First-principles data

compound & symmetry & system & expt. & method & remark & result \\
\hline
Sc7NiBr12 & R-3 & neutral Ni-on-Sc antisite (next to 6 Br), 40-atom cell & - & PBEsol & doubtful & theoretical widest band gap in the vicinity of the Fermi level 0.287 eV \\
monoclinic Mg2HgSe3 & Cc, No. 9 & Ag on the Hg site (AgHg), 1/6 substitution & - & r2SCAN & - & a 7.364 Å; b-axis length 12.76 Å; c-axis length 7.376 Å; ⟨d_NN⟩ (dopant site, 4-fold coordination) 2.636 Å; change in average atomic volume -0.476 % \\
triclinic Mg5CrSi6O18 & P-1, No. 2 & middle impurity pair & - & HSE06 & - & shortest Cr···Cr pair distance d_min 3.416 Å \\
Ir2Co & - & thin film exposing the (110) face, ≈9-Å-thick layer, film plane {100} in the underlying cubic frame, outermost Co exchanged for Rh & - & MGGAC & - & DOS near E_F (about ±0.2 eV) 0.990 states/eV per atom; near-E_F spin polarization -5.50 %; largest single-site spin moment (m_max) 2.078 μB \\
cubic V & Fd-3m, No. 227 & (0 0 1) facet, 8.0-Å-thick slab & V (Im-3m): work function = 4.1 eV (W0 in W = W0 + alpha T, extrapolated to 0 K, thermionic emission) & r2SCAN & - & electron work function 3.57 eV \\
trigonal InGeO3 & P-31m, No. 162 & (10-10) facet, 9.2-Å-thick slab & - & PBEsol & - & E_vac − E_VBM 5.70 eV \\
rhombohedral Cu3TaS3Te & R3m, No. 160 & Zn on the Cu site (ZnCu), 1/12 substitution & - & r2SCAN+rVV10 & - & theoretical widest band gap in the vicinity of the Fermi level 1.475 eV; theoretical energy of the lowest unoccupied state relative to the highest occupied state 0.000 eV \\
orthorhombic CaPtAs & Pmc2_1, No. 26 & - & CaPtAs (I41md): band gap = 0 eV (a metal, no gap) & EV93 & - & theoretical band gap 0.00 eV \\
monoclinic Ti3Sn6S6P2Se10 & Cm, No. 8 & middle impurity pair & - & rVV10 & - & a 12.83 Å; b-axis length 11.37 Å; c-axis length 9.017 Å; shortest P···P pair distance d_min 4.864 Å \\
rhombohedral ordered Sc0.4Ga0.2Al0.4N & R3m, No. 160 & Cd on the Al site (CdAl) (site 2 of 2), 1/8 substitution & - & optB86b-vdW & doubtful: it includes the strain energy of another functional's geometry & ΔE_sub 5.86 eV \\
orthorhombic Mg2Ag2BiSb & Imma, No. 74 & - & - & OFR2 & doubtful: it includes the strain energy of another functional's geometry & formation enthalpy -0.15 eV per atom \\
V2GaC MAX phase & - & - & - & rev-vdW-DF2 & - & DOS near E_F (about ±0.2 eV) 0.586 states/eV per atom \\
monoclinic YAg7Al5 & C2, No. 5 & neutral Al on the Ag site (AlAg) (next to 5 Ag, 5 Al and 2 Y), 26-site supercell & - & TM & - & DOS near E_F (about ±0.4 eV) 0.283 states/eV per atom \\
tetradymite (Bi2Te2S) & - & As on the Bi site (AsBi), 1/14 substitution & undoped Bi2Te2S (R-3m): band gap = 0.22 eV (polycrystal, from the Seebeck coefficient against temperature) & r2SCAN+D4 & - & theoretical widest band gap in the vicinity of the Fermi level 0.683 eV; theoretical energy of the lowest unoccupied state relative to the highest occupied state 0.683 eV \\
6R-TaSe2 & R3m, No. 160 & Sn on the Ta site (SnTa) (site 2 of 2), 1/8 substitution & - & r2SCAN+rVV10 & - & ΔE_sub 3.34 eV \\
SrScCuSeTe2 & Cmcm & neutral Cu-on-Se antisite, 36-atom cell, from the pure elements & - & r2SCAN & doubtful: it includes the strain energy of another functional's geometry & defect formation energy 4.30 eV \\
tetragonal Mg3SnSe4 & I-42m, No. 121 & (1 0 0) facet, 6.1-Å-thick slab & - & r2SCAN & - & mean nearest-neighbour (NN) spacing 2.570 Å; slab thickness d between the centres of the outermost atoms 4.117 Å; shortest interatomic distance 2.541 Å \\
orthorhombic V5Mo & Cmmm, No. 65 & - & - & PBEsol & - & DOS near E_F (about ±0.2 eV) 1.402 states/eV per atom \\
monoclinic BaSrPdAg & C2, No. 5 & - & - & PBEsol & - & elastic-constant Debye temperature T_D 173.2 K \\
orthorhombic Cu2FeSiSe4 & Fmm2, No. 42 & neutral Se monovacancy (VSe) (site 1 of 2), relative to the pure elements, supercell of 32 atoms & - & PBEsol & doubtful & defect formation energy 2.82 eV \\
monoclinic Rh5NiIn6 & P2/m, No. 10 & neutral Rh monovacancy (VRh) (site 2 of 3), relative to the pure elements, supercell of 24 atoms & - & TM & doubtful: it includes the strain energy of another functional's geometry & defect formation energy 1.17 eV \\
HfSn2GeO8 & Cmmm & (100) surface, 9.9 Å film & - & MACE-MPA-0 (machine-learned potential) & - & E_surf 0.96 J m-2 \\
L12 TiRh3 & - & Cr on the Ti site (CrTi), 1/8 substitution & - & r2SCAN & - & DOS near E_F (about ±0.4 eV) 0.787 states/eV per atom \\
Fe5Pt4Ni & Pmmm & - & - & EAM (force field) & without LO-TO splitting & top zone-centre optical mode 258 cm^-1 \\
tetragonal Pd7CuP2 & I4/mmm, No. 139 & (1 0 0) facet, 5.8-Å-thick slab & - & BEEF-vdW & doubtful & DOS near E_F (about ±0.2 eV) 0.394 states/eV per atom \\
orthorhombic GaAl2B2N5 & Imm2, No. 44 & (0 1 0) facet, 7.1-Å-thick slab & - & mTASK & doubtful: the result may have an error that comes from the set-up or the analysis & theoretical band gap 3.17 eV \\
monoclinic ordered Mg0.5Zn0.25Hg0.25SiAs2 & Pm, No. 6 & - & - & PBEsol & - & transverse sound velocity v_t of the polycrystalline aggregate 2.205 km/s; elastic-constant Debye temperature T_D 258.0 K \\
tetragonal Y2Pt3AlGe4 & P-4m2, No. 115 & Pb on the Ge site (PbGe) (site 3 of 3), 1/16 substitution & - & PBEsol & - & DOS near E_F (about ±0.4 eV) 0.301 states/eV per atom \\
chalcopyrite CuInTe2 & - & Hf on the In site (HfIn), 1/8 substitution & - & N12 & doubtful: it includes the strain energy of another functional's geometry & ΔE_sub 0.72 eV \\
HfTaC2 & P4/nmm & (100) surface, 9.6 Å film & - & HSE06 & - & DOS near E_F (about ±0.2 eV) 0.298 states/eV per atom \\
Cd3ZnTe4 & Pmc21 & - & - & r2SCAN & - & a 4.540 Å; b-axis length 15.80 Å; c-axis length 7.471 Å \\
tetragonal Au4Cu4In & I4/m, No. 87 & (1 0 0) facet, 12.1-Å-thick slab & - & PBEsol & - & electron work function 4.89 eV \\